Calculated properties

Within r²SCAN+D3(BJ), C₉H₅N (#2) (under 1 GPa) is found to have a calculated smallest direct gap of 3.090 eV.
Within PET-OMat-S (machine-learned potential), yttrium platinum borocarbide (YPt₂B₂C) (#139) (+2% uniaxial deformation along [001]) is found to have a volume of 13.1 Å³/atom.
CdRuNi₂C (#123) (+1.5% uniaxial deformation along [100]) was studied in DFT-PBEsol, where its density of states within about 0.2 eV of the Fermi level equals 0.431 states/eV per atom, its energy relative to the unstrained cell equals 2.134 meV/atom and its uniaxial stress, positive in tension equals 3.746 GPa.
HfSc₂PdCu₂Zn₃ (#38) ((001)-plane biaxial strain: -1.5%) was studied in PET-OMat-S (machine-learned potential), where its volume equals 16.3 Å³/atom.
When UIr (P21/c) is measured, the ordered moment is 0.6 μB (for U). UIr (#14) was studied in DFT (LDA), where its density of states within about 0.4 eV of the Fermi level equals 2.608 states/eV per atom, its spin polarisation near the Fermi level equals 26.46 % and its largest spin moment on one atom equals 0.923 μB.
Ti₄PtCu₃ (#25) was studied in PET-OMat-S (machine-learned potential), where its bulk modulus equals 135 GPa.
Within HSE12s, HfFePd₆ (#123) ((001)-plane biaxial strain: -1.6%) is found to have a density of states within about 0.2 eV of the Fermi level of 0.190 states/eV per atom, a spin polarisation near the Fermi level of -1.83 % and a largest spin moment on one atom of 4.080 μB.
Within DFT (LDA), Fe₂CoB₂ (#71) is found to have a density of states within about 0.2 eV of the Fermi level of 0.809 states/eV per atom, a spin polarisation near the Fermi level of -26.67 % and a largest spin moment on one atom of 1.513 μB.